Simulation summary

At the rVV10 level, Al2Se3 [P3m1] shows a volume per atom of 23.8 Å3/atom. Experimentally, Al2Se3 (Cc) has a volume of 24.63 Å³/atom (diffraction).

At the r²SCAN+D4 level, neutral P on the As site (P_As) (site 1 of 4) in As4Ga7P3 [Imm2] (28-atom cell, from the pure elements) (remark: doubtful: it includes the strain energy of another functional's geometry) shows an energy of formation of -0.12 eV.

According to DFT-HSE06, a (101)-oriented surface of Cu4RhZn5 [P4/mmm] (5.8 Å film) has an average DOS within approximately ±0.2 eV of the Fermi level of 0.247 states/eV per atom.

According to DFT-HSE06, Al substituting for Sn in TiV5Sn2 [P-4m2] (1 in 8) has an average DOS within approximately ±0.4 eV of the Fermi level of 0.769 states/eV per atom.

At the DFT-r2SCAN level, a (100)-oriented surface of Cu7GaSi2 [I4/mmm] (7.9 Å film) shows a vacuum work function of 4.73 eV.

At the DFT-r2SCAN level, a Co dopant on a B site (Co_B) in c-boron arsenide (1 in 27) shows a total spin moment m_s of the cell of 2 μB and a maximum atom-resolved spin moment of 1.534 μB.

According to vdW-DF-cx, a neutral S vacancy (V_S) (site 1 of 6) in HfS6SnTa [P3m1] (36-atom cell) has an average DOS within approximately ±0.4 eV of the Fermi level of 0.360 states/eV per atom.

According to DFT-r2SCAN, ordered Ta0.5Nb0.5NiSi2 [P4mm] has an average DOS within approximately ±0.4 eV of the Fermi level of 0.433 states/eV per atom, a spin polarization P close to the Fermi level of -20.26 % and a maximum atom-resolved spin moment of 0.394 μB.

According to DFT-HSE06, a neutral W vacancy (V_W) (site 3 of 3) in MoN3W2 [P1] (36-atom cell) has an average DOS within approximately ±0.4 eV of the Fermi level of 0.381 states/eV per atom.

According to DFT-HSE06, a (100)-oriented surface of Ag2Pd5Zr [I4/mmm] (8.1 Å film) has an average DOS within approximately ±0.2 eV of the Fermi level of 0.191 states/eV per atom.

At the DFT (LDA) level, the (110) surface of Bi2Ti2O7 [C2/m] (5.6 Å film) shows a theoretical band gap of 2.25 eV. Experimentally, bulk Bi2Ti2O7 (Fd-3m) has a band gap of 3.0 eV.

According to DFT-r2SCAN, a neutral Ca vacancy (V_Ca) in CaCuO2 [Cmcm] (32-atom cell, from the pure elements) has an energy of formation of 6.09 eV.